We ran SevenNet-0+D3(BJ) (machine-learned potential) on NaH2I (space group P21/m) and found that its mean atomic volume is 23 Å³/atom.

We ran PBEsol on Ag10 Au1 Pt1 (space group Fmmm, orthorhombic) ((100) biaxial strain, ε = +1.5%) and found that its mean atomic volume is 17 Å³/atom.

When Cu1 Ir1 Sc2 (space group Immm, orthorhombic) is calculated with PET-OMat-S (machine-learned potential), the mean atomic volume is 17 Å³/atom.

When Pt1 Ru7 (space group Fmm2, orthorhombic) is calculated with GFN1-xTB (tight binding), the mean atomic volume is 15 Å³/atom.

When Au1 Ga1 O2 (space group R-3m, rhombohedral) (at 20 GPa) is calculated with r²SCAN-L, the mean atomic volume is 11 Å³/atom.

We ran r²SCAN on C2 Ni1 Pr1 (space group Amm2, orthorhombic) and found that its mean atomic volume is 13 Å³/atom.

When Al1 Bi1 In1 Sb1 (space group Pmm2, orthorhombic) is calculated with PET-MAD-S 1.6 (machine-learned potential), the mean atomic volume is 34 Å³/atom.

We ran MACE-MPA-0 (machine-learned potential) on Li2 Si1 Sr1 Te4 (space group I-42m, tetragonal) ((001) biaxial strain, ε = +2.4%) and found that its mean atomic volume is 31 Å³/atom.

We ran PBEsol on Ga2Al2Te3SSe2 (space group P1) and found that its mean atomic volume is 28 Å³/atom.

We ran r²SCAN on BeCd4S5 (space group I-4) (at 2 GPa) and found that its mean atomic volume is 22 Å³/atom.

When Ag2 Ga1 Y3 (space group P4/mmm, tetragonal) is calculated with HSE06, the mean atomic volume is 24 Å³/atom.

We ran LDA on CsAgTe (space group P-6m2) and found that its mean atomic volume is 34 Å³/atom.

We ran r²SCAN on AgF (silver fluoride) (space group P6_3/mmc, hexagonal) ((0001) biaxial strain, ε = +2.4%) and found that its mean atomic volume is 14 Å³/atom. In experiments on unstrained AgF (Fm-3m), the volume is 14.89 Å³/atom (diffraction).

We ran PET-MAD-S 1.6 (machine-learned potential) on CuPS (space group Pnma) and found that its mean atomic volume is 17 Å³/atom.

We ran PBEsol on Al2 Bi1 K1 O6 (space group R3, rhombohedral) (at 8 GPa) and found that its mean atomic volume is 10 Å³/atom.

We ran MEAM (force field) on Co1 Cr2 (space group Fd-3m, cubic) ((111) biaxial strain, ε = -0.5%) and found that its mean atomic volume is 13 Å³/atom.

We ran HSE06 on Hf1 Sc9 Zr2 (space group Immm, orthorhombic) and found that its mean atomic volume is 24 Å³/atom.

We ran PBEsol on tetragonal potassium azide (space group I4/mcm, tetragonal) (under uniaxial strain of -3% in the [100] direction) and found that its mean atomic volume is 16 Å³/atom. As measured, unstrained KN3 (I4/mcm) has a volume of 16.62 Å³/atom (diffraction).

When Cr1 Mn2 Pd1 (space group Fm-3m, cubic) is calculated with LDA (remark: doubtful), the mean atomic volume is 12 Å³/atom.

We ran r²SCAN on Au1 Ga1 Ni2 (space group P4/mmm, tetragonal) ((001) biaxial strain, ε = -2.4%) and found that its mean atomic volume is 13 Å³/atom.

When Cu1 In1 S4 Si1 (space group I-4, tetragonal) ((001) biaxial strain, ε = -1%) is calculated with PET-OMat-S+D3(BJ) (machine-learned potential), the mean atomic volume is 21 Å³/atom.

When Al1 Bi1 H1 Na1 (space group P6_3mc, hexagonal) is calculated with r²SCAN+D3(BJ), the mean atomic volume is 23 Å³/atom.

When double perovskite barium manganese tungstate is calculated with r²SCAN (remark: not the ground state), the mean atomic volume is 14 Å³/atom.

When GaS (gallium(II) sulfide) (space group R-3m, rhombohedral) is calculated with rev-vdW-DF2, the mean atomic volume is 22 Å³/atom. Measurements on GaS (P63/mmc) find a volume of 21.57 Å³/atom (diffraction).